{"formula": "Si2CGe", "sg": "No. 115", "case": "under biaxial strain of +1% in the (001) plane", "xc": "GFN1-xTB (tight binding)", "lowest zone-center optical phonon frequency (negative if imaginary) [cm⁻¹]": 156.0}
{"formula": "Cs2RbI3", "sg": "No. 139", "xc": "PBEsol", "lowest zone-center optical phonon frequency (negative if imaginary) [cm⁻¹]": 19.81, "mean high-frequency relative permittivity": 2.869}
{"formula": "BaHg3", "sg": "No. 221", "xc": "r²SCAN", "lowest zone-center optical phonon frequency (negative if imaginary) [cm⁻¹]": 16.16}
{"formula": "Ga2AlSbN2As2", "sg": "No. 156", "xc": "MACE-MPA-0 (machine-learned potential)", "lowest zone-center optical phonon frequency (negative if imaginary) [cm⁻¹]": 30.98}
{"formula": "Pb2ZrNbO6", "sg": "No. 99", "xc": "MACE-MPA-0 (machine-learned potential)", "lowest zone-center optical phonon frequency (negative if imaginary) [cm⁻¹]": 29.02}
{"formula": "In2TeSe", "sg": "P63mc", "xc": "rev-vdW-DF2", "lowest zone-center optical phonon frequency (negative if imaginary) [cm⁻¹]": 18.57}
{"formula": "germanium selenide (GeSe)", "case": "isolated sheet, in-plane ε_xx = ε_yy = +1.5%", "xc": "PET-OMat-S (machine-learned potential)", "lowest zone-center optical phonon frequency (negative if imaginary) [cm⁻¹]": 69.02}
{"formula": "LaCuAl3", "sg": "No. 107", "case": "cell parameters taken from LaAuAl3", "xc": "SevenNet-0 (machine-learned potential)", "lowest zone-center optical phonon frequency (negative if imaginary) [cm⁻¹]": 75.04}
{"formula": "tetragonal SrTiO3", "sg": "I4/mcm", "case": "+1.5% biaxial strain in the (001) plane, other dimensions held", "xc": "PET-OMat-S (machine-learned potential)", "lowest zone-center optical phonon frequency (negative if imaginary) [cm⁻¹]": -203.2}
{"formula": "LiBiGe2O6", "sg": "No. 123", "case": "at p = 6 GPa", "xc": "PET-OMat-S (machine-learned potential)", "lowest zone-center optical phonon frequency (negative if imaginary) [cm⁻¹]": -199.7}
{"formula": "wurtzite InP", "sg": "P63mc", "xc": "GFN1-xTB (tight binding)", "lowest zone-center optical phonon frequency (negative if imaginary) [cm⁻¹]": 46.36}
{"formula": "ordered Ge0.125Si0.875C", "sg": "No. 6", "xc": "r²SCAN", "lowest zone-center optical phonon frequency (negative if imaginary) [cm⁻¹]": 167.8, "mean high-frequency relative permittivity": 6.744, "polarization-averaged long-wavelength refractive index": 2.597}
{"formula": "ordered MgS0.5Se0.5", "sg": "No. 115", "xc": "PBEsol", "lowest zone-center optical phonon frequency (negative if imaginary) [cm⁻¹]": 96.48, "mean high-frequency relative permittivity": 4.436, "polarization-averaged long-wavelength refractive index": 2.106, "extraordinary minus ordinary refractive index": 0.002}
{"formula": "C15 ZrZn2", "sg": "No. 227", "case": "at p = 5 GPa", "xc": "optB88-vdW", "lowest zone-center optical phonon frequency (negative if imaginary) [cm⁻¹]": 100.1}
{"formula": "ScBiAl2O6", "sg": "No. 146", "case": "+1.6% [0001] uniaxial strain, lateral dimensions fixed", "xc": "PBE", "lowest zone-center optical phonon frequency (negative if imaginary) [cm⁻¹]": 129.2, "mean high-frequency relative permittivity": 5.193, "polarization-averaged long-wavelength refractive index": 2.279, "extraordinary minus ordinary refractive index": -0.025}
{"formula": "L10 NiFe", "sg": "P4/mmm", "xc": "PBEsol", "lowest zone-center optical phonon frequency (negative if imaginary) [cm⁻¹]": 212.0}
{"formula": "KSrCO3F", "sg": "No. 187", "case": "+1.5% [0001] uniaxial strain, lateral dimensions fixed", "xc": "PBEsol", "lowest zone-center optical phonon frequency (negative if imaginary) [cm⁻¹]": 66.86, "mean high-frequency relative permittivity": 2.358, "polarization-averaged long-wavelength refractive index": 1.536, "extraordinary minus ordinary refractive index": -0.122, "experimental value": "unstrained KSrCO3F (P-6m2): size of the birefringence 0.1117 (at 532 nm, refractive indices measured at five wavelengths)"}
{"formula": "MoSnSi", "sg": "No. 153", "case": "under biaxial strain of -3% in the (0001) plane", "xc": "MACE-MPA-0 (machine-learned potential)", "lowest zone-center optical phonon frequency (negative if imaginary) [cm⁻¹]": 72.73}
{"formula": "HfVNb2Si8", "sg": "No. 44", "xc": "MACE-MPA-0 (machine-learned potential)", "lowest zone-center optical phonon frequency (negative if imaginary) [cm⁻¹]": 94.83}
{"formula": "BaSrZr2O6", "sg": "No. 6", "xc": "rigid-ion Morse (force field)", "remark": "doubtful", "lowest zone-center optical phonon frequency (negative if imaginary) [cm⁻¹]": -25.28}
{"formula": "GeSnO4", "sg": "P21/c", "xc": "r²SCAN", "lowest zone-center optical phonon frequency (negative if imaginary) [cm⁻¹]": 138.1}
{"formula": "YLu3Ni4Sb4", "sg": "P-43m", "case": "at 6 GPa", "xc": "PBEsol", "lowest zone-center optical phonon frequency (negative if imaginary) [cm⁻¹]": 91.75}
{"formula": "C54 RuAl2", "case": "ε_[100] = -2%, uniaxial", "xc": "PET-MAD-S 1.6 (machine-learned potential)", "lowest zone-center optical phonon frequency (negative if imaginary) [cm⁻¹]": 131.5}
{"formula": "GdNi2Ge2", "sg": "No. 139", "xc": "PET-OMat-S (machine-learned potential)", "lowest zone-center optical phonon frequency (negative if imaginary) [cm⁻¹]": 62.80}